PBE run on LuRbSe2 (R-3m, No. 166), under uniaxial strain of -3% in the [0001] direction finished: volume per atom = 29 A^3/atom [experiment: unstrained LuRbSe2 (R-3m): volume 29.06 Å³/atom (153 K, diffraction)]
LDA run on PbSeSnTe (P4/mmm, No. 123), under uniaxial strain of -1.5% in the [001] direction finished: volume per atom = 29 A^3/atom
r²SCAN run on Sr3Si2P4 (C2/c) finished: mh* (harmonic average over directions) = 1.348 m_e
rev-vdW-DF2 run on ordered HfS0.5SeTe0.5 (P3m1, No. 156) finished: calculated energy band gap = 0.0 eV
r²SCAN run on GeO16TiZr6 (C2, No. 5) finished: formation energy from the elements = -3.5 eV atom⁻¹
GFN1-xTB (tight binding) run on wurtzite AsGa, (10-10) biaxial strain, ε = -1% (remark: without LO-TO splitting) finished: maximum zone-center phonon frequency (no LO-TO splitting) = 222 1/cm [experiment: AsGa (P63mc): highest zone-centre phonon 267 cm⁻¹ (nanostructure, Raman scattering at room temperature)]
CHGNet 0.3.0 (machine-learned potential) run on cubic perovskite O3PbZr finished: volume per atom = 15 A^3/atom [experiment: O3PbZr (Pbam): volume 14.25 Å³/atom (300 K, diffraction)]
PBEsol run on 10H-SiC (P3m1), +1.2% biaxial strain in the (0001) plane finished: strain energy per atom = 5.393 meV per atom, average in-plane stress (tensile positive) = 6.811 GPa